Band gap, by material and method

PdIn (Pm-3m). Measurements give 0 eV (B2, a metal, no gap). Calculations give 0.00 eV with DFT (PBEsol), 0.00 eV with r²SCAN-L, 0.00 eV with DFT-LDA, 0.00 eV with GW (G0W0@PBE), 0.00 eV with HSE06 hybrid DFT, 0.00 eV with mTASK, 0.00 eV with r2SCAN meta-GGA and 0.00 eV with BLYP.

BiZn2VO6 (P-1). Experiment gives 2.4 eV (powder, diffuse reflectance). Calculations give 4.14 eV with HSEsol, 4.05 eV with HSE06 hybrid DFT, 3.02 eV with r2SCAN meta-GGA, 4.69 eV with DD-r²SCANH with spin-orbit coupling, 4.66 eV with GW (G0W0@r²SCAN), 2.75 eV with PBEsol with ACBN0's U's, 4.98 eV with DD-RSH-CAM with spin-orbit coupling and 3.90 eV with r²SCANh.

NaCl-type SrO. Experiment gives 5.8 eV and 5.7 eV. Calculations give 3.31 eV with DFT (PBE), 5.64 eV with GW (G0W0@HSE06), 5.53 eV with PBE0, 4.93 eV with GW (G0W0@PBE), 4.91 eV with mBJ, 3.14 eV with DFT-LDA, 3.20 eV with DFT (PBEsol) and 5.18 eV with GW (G0W0@r²SCAN).

HgIn2Te4 (I-4). Measurements give 0.86 eV (defect chalcopyrite (uncertain), 298 K). Calculations give 1.04 eV with r2SCAN meta-GGA, 0.56 eV with DFT (PBE), 0.62 eV with PBE+D3(BJ), 0.46 eV with LDA (VWN), 1.73 eV with PBEsol0 and 0.47 eV with DFT-LDA.